[HSE] epsilon-FeSi in P213 (remark: doubtful: the step to a band edge, which was taken from another method's bands, may not hold here): calculated direct gap Eg,dir = 1.468 eV; vs experiment: smallest direct gap = 0.07 eV (cubic FeSi (B20), single crystal, 7 K, spectroscopic ellipsometry)
[PBE+D3] CaMgGe in F-43m, no. 216, -3% biaxial strain in (111), no Poisson relaxation: calculated direct gap Eg,dir = 1.161 eV
[PBE+D3(BJ)] orthorhombic tridymite (SiO2) in C2221, no. 20: calculated direct gap Eg,dir = 5.630 eV; vs experiment: SiO2 (P42/mnm): optical gap = 8.75 eV (single crystal, 290 K, optical absorption threshold)
[LDA+U] Cu2InGaO4 in P2/m, no. 10: calculated direct gap Eg,dir = 0.902 eV
[PBE0@PBE] GaAlInN3 in P3m1, no. 156: calculated direct gap Eg,dir = 3.859 eV
[PBE+D3(BJ)] HfSnSe4 in P-3m1, no. 164: calculated direct gap Eg,dir = 0.954 eV
[HSE06@PBE] Ag2AlGaTe4 in I-4, no. 82: calculated direct gap Eg,dir = 1.497 eV
[PBE0@PBE] PbO, sheet, +2% uniaxial strain along a shortest lattice vector: calculated direct gap Eg,dir = 4.627 eV
[DFT-LDA] GeSnO2 in P4/nmm: calculated direct gap Eg,dir = 1.855 eV
[AM05] BaSr2Ti3O9 in P-3m1, no. 164: calculated direct gap Eg,dir = 2.017 eV
[HSE06@PBE] In7GaTeSe7 in P3m1, no. 156, applied [11-20]–[1-100] shear of +1.5%: calculated direct gap Eg,dir = 0.633 eV
[GLLB-SC] AgGaTe2 in I-42d: calculated direct gap Eg,dir = 0.806 eV; vs experiment: band gap = 1.15 eV
[GGA-PBEsol] Mn2HfTiO6 in R3, no. 146, +1% biaxial strain in (0001), no Poisson relaxation: calculated direct gap Eg,dir = 1.045 eV
[HSE06@PBE] YAlO3 in R32, no. 155: calculated direct gap Eg,dir = 6.197 eV
[r²SCAN] cubic perovskite CaZrO3: calculated direct gap Eg,dir = 4.205 eV
[revPBE+D3(BJ)] PbCdI4 in P3m1, no. 156, +3.6% biaxial strain in (0001), no Poisson relaxation: calculated direct gap Eg,dir = 2.152 eV